First-principles data

Formula, Symmetry, Case, Method, Remark, Result, experimental value
zinc-blende mercury selenide, "F-43m, No. 216", -, DFT-r2SCAN, without LO-TO splitting, ω_max(Γ) 116 cm^-1, "highest zone-centre phonon 133 cm⁻¹ (90 K, Raman scattering)"
tungsten ditelluride, -, "nanosheet, +1.6% in-plane uniaxial strain perpendicular to the shortest lattice vector", CHGNet 0.3.0 (machine-learned potential), -, E_strain 0.931 meV per atom; uniaxial membrane stress (negative in compression) 0.520 N/m, -
Mo4S6SeTe, "P3m1, No. 156", -, GFN1-xTB (tight binding), doubtful: it relaxed to a cell whose proportions differ from the given one's by over 8%; without LO-TO splitting, ω_max(Γ) 402 cm^-1, -
In3GaSe2S2, "P3m1, No. 156", -, DFT (LDA), doubtful: the gap is so narrow that the bands may be inverted, directional harmonic mean hole mass ⟨1/m_h*⟩⁻¹ 0.113 m_0, -